First-principles data

With PBE+D3, we obtain for KMgH3 in Pm-3m (+0.75% biaxial strain in the (001) plane) a volume of 13.1 Å³/atom. Experiment gives unstrained KMgH3 (Pm-3m) a volume of 13.04 Å³/atom (diffraction).
With GFN1-xTB (tight binding), we obtain for C₄Si₃Sn in P4̄3m (+0.5% biaxial strain parallel to (111)) an E_strain of 0.794 meV atom⁻¹ and a mean in-plane stress (negative in compression) of 2.163 GPa.
Calculations on MgTe₂Zn in P3m1 (-1.6% biaxial strain parallel to (0001)) with CHGNet 0.3.0 (machine-learned potential) yield an E_strain of 2.087 meV atom⁻¹ and a mean in-plane stress (negative in compression) of -0.651 GPa.
With SCAN, we obtain for In₂P₂Sr in P6₃/mmc (+3% uniaxial strain parallel to [0001]) (remark: doubtful) a me* of 0.26 mₑ.
Calculations on Ba3HfTi2O9 in Amm2 with SCAN (remark: doubtful: it includes the strain energy of another functional's geometry) yield a formation enthalpy of -3.58 eV/atom.
Calculations on TaNb2P3 in P-3m1 with LAK (remark: doubtful: it includes the strain energy of another functional's geometry) yield a formation enthalpy of -0.54 eV/atom.
Calculations on Bi₂Mg₂Sr in P3̄m1 (+2.4% uniaxial strain parallel to [112̄0]) with PBE0@PBE yield a calculated minimum direct band gap of 1.603 eV.
Calculations on B2 NiMn in Pm-3m (-4.5% uniaxial strain along [111]) with DFT (PBEsol) yield a unit-cell edge length a of 2.852 Å, a crystallographic density Dx of 8.152 g cm⁻³, a mean NN distance of 2.377 Å, a smallest first-neighbour distance of nickel of 2.377 Å, a maximum distance from Ni to its first-shell neighbors of 2.500 Å and a mean transverse strain ε_trans of 1.023 %. When unstrained NiMn (β, cubic, Pm-3m) is measured, a = 2.97 Å (powder, precipitate isolated from aged Fe-Ni-Mn martensite, X-ray diffraction).
With DFT (PBE), we obtain for N₅Sc₃Y₂ in I4/mmm an elastic stiffness coefficient c44 of 140.2 GPa.
With PBE+D3(BJ), we obtain for 1T-titanium diselenide (-0.75% biaxial strain parallel to (0001)) a calculated band gap of 0.00 eV. As measured, unstrained TiSe2 (1T, normal (undistorted) phase, P-3m1) has a band gap of 0.08 eV (single crystal, ARPES).
Calculations on C₂LuTlZn in P4̄m2 with rev-vdW-DF2 yield a volume of 18.1 Å³/atom.
Calculations on AlGaIn₂Se₆ in P6̄m2 with DFT (PBE) (remark: without LO-TO splitting) yield a highest Γ-point phonon frequency of 332 cm^-1.
Calculations on InGaAs2 in Aem2 (-1% uniaxial strain along [001]) with r2SCAN meta-GGA yield a unit-cell edge length a of 8.375 Å, a cell length b of 8.353 Å, a unit-cell edge length c of 11.61 Å, a crystallographic density Dx of 5.469 g cm⁻³, a mean NN distance of 2.498 Å and a smallest first-neighbour distance of gallium of 2.453 Å.
Calculations on Si3Sn in P-4m2 with GW (G0W0 from PBE) yield a calculated band gap of 0.60 eV.
With PBE+D3(BJ), we obtain for tetragonal silicon disulfide (-1.5% biaxial strain parallel to (001)) a calculated band gap of 2.65 eV.
With r²SCAN+rVV10, we obtain for BP₂Sc in P3̄m1 (P = 2.5 GPa) a DOS near EF (about ±0.2 eV) of 0.236 states/eV per atom.
With PET-OMat-S (machine-learned potential), we obtain for Fe₃Mn₂Pt₃ in Pmm2 (remark: without LO-TO splitting) a highest Γ-point phonon frequency of 298 cm^-1.
With HSE06 hybrid DFT, we obtain for N₂OTi₂ in Cmc2₁ a calculated minimum direct band gap of 3.373 eV.
With HSE06@PBE, we obtain for BaHf₂O₆Sr in P4/mmm (-2% biaxial strain parallel to (001)) a calculated band gap of 5.34 eV.
Calculations on a sheet of HfSe2 with r2SCAN meta-GGA yield an ionisation energy of 5.94 eV.
With DFT (PBEsol), we obtain for LiPSr in P6̄2m a formation enthalpy of -0.99 eV/atom.
Calculations on Ag2ZnGeH8 in P3m1 with MS2 yield a DOS near EF (about ±0.4 eV) of 0.111 states/eV per atom.
Calculations on SeTe₇W₄ in P3m1 (-2% uniaxial strain parallel to [11̄00]) with revTPSS (remark: doubtful) yield a me* of 0.45 mₑ.
Calculations on AlW₇ in Cmmm with MACE-MPA-0 (machine-learned potential) yield a frequency of the lowest Γ-point optical mode (negative values denote imaginary frequencies) of 38.19 cm^-1.
Calculations on Ag₃O₉Sb₂Ta in P3̄m1 with MACE-MPA-0+D3(BJ) (machine-learned potential) (remark: without LO-TO splitting) yield a highest Γ-point phonon frequency of 857 cm^-1.
With r2SCAN meta-GGA, we obtain for CuAu-ordered AsGa₂P in P4̄m2 (remark: without LO-TO splitting) a highest Γ-point phonon frequency of 350 cm^-1.
With DFT-LDA, we obtain for CoFe₂Ni in Imm2 a net magnetic moment μ of 1.66 Bohr magnetons per atom.
Calculations on InPdY in F4̄3m with r2SCAN meta-GGA yield a DOS near EF (about ±0.2 eV) of 1.385 states/eV per atom and an avg. Fermi velocity vF of 2.798 10⁵ m/s.
Calculations on AsBiHf₃PRu₃ in P6̄ (P = 5 GPa) with PET-OMat-S (machine-learned potential) yield a volume of 16.8 Å³/atom.
Calculations on Ga₂Ni₂Sn in P4/mbm (using the Hf₂Ni₂Sn cell parameters) with r2SCAN meta-GGA yield a calculated band gap of 0.00 eV.
Calculations on AgMo in P4/mmm with DFT (PBEsol) (remark: without LO-TO splitting) yield a highest Γ-point phonon frequency of 212 cm^-1.
Calculations on CdSeTeZn in P3m1 (-0.5% biaxial strain parallel to (0001)) with PET-OMat-S (machine-learned potential) (remark: without LO-TO splitting) yield a highest Γ-point phonon frequency of 170 cm^-1.